First-principles data

Formula  Symmetry  Method  Result  experiment
NaSbSe₂  R3̄m, No. 166  the RPA on formation and cohesion (on r²SCAN's orbitals)  cohesive energy E_coh from ACFDT-RPA 2.83 eV per atom; formation energy E_f at the RPA level -0.71 eV per atom  -
In₈IrCa₂  P4/mmm, No. 123  the RPA on formation and cohesion (on r²SCAN's orbitals)  cohesive energy E_coh from ACFDT-RPA 3.06 eV per atom  -
MgCa₂BaSi₂O₈  P3̄, No. 147  the RPA on formation and cohesion (on r²SCAN's orbitals)  cohesive energy E_coh from ACFDT-RPA 5.80 eV per atom; formation energy E_f at the RPA level -3.31 eV per atom  -
C15 ZrZn2  Fd-3m  the RPA on formation and cohesion (on r²SCAN's orbitals)  cohesive energy E_coh from ACFDT-RPA 3.00 eV per atom  -
Ba₂S₃  I4₁md, No. 109  the RPA on formation and cohesion (on r²SCAN's orbitals)  cohesive energy E_coh from ACFDT-RPA 4.30 eV per atom; formation energy E_f at the RPA level -1.95 eV per atom  -
Ca₂NBr  R3̄m, No. 166  the RPA on formation and cohesion (on r²SCAN's orbitals)  cohesive energy E_coh from ACFDT-RPA 3.83 eV per atom; formation energy E_f at the RPA level -1.57 eV per atom  -
Ca₃SbP  Pm3̄m, No. 221  the RPA on formation and cohesion (on r²SCAN's orbitals)  cohesive energy E_coh from ACFDT-RPA 3.22 eV per atom; formation energy E_f at the RPA level -1.07 eV per atom  -
Heusler MnCo₂Sb  Fm3̄m, No. 225  the RPA on formation and cohesion (on r²SCAN's orbitals)  cohesive energy E_coh from ACFDT-RPA 3.54 eV per atom  -
Ni₄YAs₂  P4₂/mnm, No. 136  the RPA on formation and cohesion (on r²SCAN's orbitals)  cohesive energy E_coh from ACFDT-RPA 4.50 eV per atom  -
InTiNi₂  Fm3̄m, No. 225  the RPA on formation and cohesion (on r²SCAN's orbitals)  cohesive energy E_coh from ACFDT-RPA 4.26 eV per atom  -
Zn₃Ni₅  Cmmm, No. 65  the RPA on formation and cohesion (on r²SCAN's orbitals)  cohesive energy E_coh from ACFDT-RPA 3.26 eV per atom; formation energy E_f at the RPA level -0.18 eV per atom  -
ZrGeO4  I41/a  the RPA on formation and cohesion (on r²SCAN's orbitals)  cohesive energy E_coh from ACFDT-RPA 6.10 eV per atom  -
Ca₂MgC₃O₉  P31c, No. 159  the RPA on formation and cohesion (on r²SCAN's orbitals)  cohesive energy E_coh from ACFDT-RPA 5.56 eV per atom; formation energy E_f at the RPA level -2.36 eV per atom  -
Hf₂O  Pnnm, No. 58  the RPA on formation and cohesion (on r²SCAN's orbitals)  cohesive energy E_coh from ACFDT-RPA 6.87 eV per atom; formation energy E_f at the RPA level -1.83 eV per atom  -
CaO₂H₂-II  -  the RPA on formation and cohesion (on r²SCAN's orbitals)  cohesive energy E_coh from ACFDT-RPA 4.22 eV per atom; formation energy E_f at the RPA level -1.99 eV per atom  CaO2H2 (P-3m1): cohesive energy = 2097.9 kJ/mol (298.15 K, enthalpy of atomisation at 298 K), formation enthalpy = -986.1 kJ/mol (298.15 K, assessed experimental reference value)
SrBa₂TeO₆  R3̄, No. 148  the RPA on formation and cohesion (on r²SCAN's orbitals)  cohesive energy E_coh from ACFDT-RPA 4.82 eV per atom; formation energy E_f at the RPA level -2.618 eV per atom  -
C40 TaSi₂  -  the RPA on formation and cohesion (on r²SCAN's orbitals)  cohesive energy E_coh from ACFDT-RPA 6.10 eV per atom; formation energy E_f at the RPA level -0.44 eV per atom  formation enthalpy = -0.403 eV/atom (298 K)
Pt₆Sc₂B  R3̄m, No. 166  the RPA on formation and cohesion (on r²SCAN's orbitals)  cohesive energy E_coh from ACFDT-RPA 6.19 eV per atom; formation energy E_f at the RPA level -0.97 eV per atom  -
Ca₂BaP₂  P3̄m1, No. 164  the RPA on formation and cohesion (on r²SCAN's orbitals)  cohesive energy E_coh from ACFDT-RPA 3.62 eV per atom; formation energy E_f at the RPA level -1.30 eV per atom  -
IrMoTa₂  Fm3̄m, No. 225  the RPA on formation and cohesion (on r²SCAN's orbitals)  cohesive energy E_coh from ACFDT-RPA 7.84 eV per atom; formation energy E_f at the RPA level -0.408 eV per atom  -
Ga₂MgLi₆  R3̄m, No. 166  the RPA on formation and cohesion (on r²SCAN's orbitals)  cohesive energy E_coh from ACFDT-RPA 1.90 eV per atom; formation energy E_f at the RPA level -0.19 eV per atom  -
TaO  Pm-3m  the RPA on formation and cohesion (on r²SCAN's orbitals)  cohesive energy E_coh from ACFDT-RPA 7.37 eV per atom; formation energy E_f at the RPA level -2.11 eV per atom  -
BaAl2Te2Se2  Cccm  the RPA on formation and cohesion (on r²SCAN's orbitals)  cohesive energy E_coh from ACFDT-RPA 3.81 eV per atom; formation energy E_f at the RPA level -1.32 eV per atom  -
Bi₂O₃  P4̄2₁c, No. 114  the RPA on formation and cohesion (on r²SCAN's orbitals)  cohesive energy E_coh from ACFDT-RPA 3.77 eV per atom; formation energy E_f at the RPA level -1.29 eV per atom  Bi2O3 (P21/c): cohesive energy = 3.61 eV per atom (heats of formation), formation enthalpy = -573.9 kJ/mol
FeTi  Pm3̄m, No. 221  the RPA on formation and cohesion (on r²SCAN's orbitals)  cohesive energy E_coh from ACFDT-RPA 4.76 eV per atom  -
Nb₅C₂  C2/c, No. 15  the RPA on formation and cohesion (on r²SCAN's orbitals)  cohesive energy E_coh from ACFDT-RPA 7.43 eV per atom; formation energy E_f at the RPA level -0.43 eV per atom  -
CaLiN  Pnma, No. 62  the RPA on formation and cohesion (on r²SCAN's orbitals)  cohesive energy E_coh from ACFDT-RPA 3.30 eV per atom; formation energy E_f at the RPA level -0.714 eV per atom  formation enthalpy = -217 kJ/mol (powder, high-temperature oxide melt drop solution calorimetry)
chalcopyrite-type LiPN₂  -  the RPA on formation and cohesion (on r²SCAN's orbitals)  cohesive energy E_coh from ACFDT-RPA 4.43 eV per atom; formation energy E_f at the RPA level -0.85 eV per atom  -
Ti₂Ca₂BaH₁₄  I4/mmm, No. 139  the RPA on formation and cohesion (on r²SCAN's orbitals)  cohesive energy E_coh from ACFDT-RPA 2.96 eV per atom  -
Ba₂PCl  R3̄m, No. 166  the RPA on formation and cohesion (on r²SCAN's orbitals)  cohesive energy E_coh from ACFDT-RPA 3.95 eV per atom; formation energy E_f at the RPA level -1.93 eV per atom  -
Hf₂N  P4₂/mnm, No. 136  the RPA on formation and cohesion (on r²SCAN's orbitals)  cohesive energy E_coh from ACFDT-RPA 7.04 eV per atom; formation energy E_f at the RPA level -1.22 eV per atom  -
β-PtO₂  Pnnm, No. 58  the RPA on formation and cohesion (on r²SCAN's orbitals)  cohesive energy E_coh from ACFDT-RPA 4.02 eV per atom; formation energy E_f at the RPA level -0.52 eV per atom  PtO2 (phase not stated): formation enthalpy = -134 kJ/mol, or -0.464 eV/atom (298 K)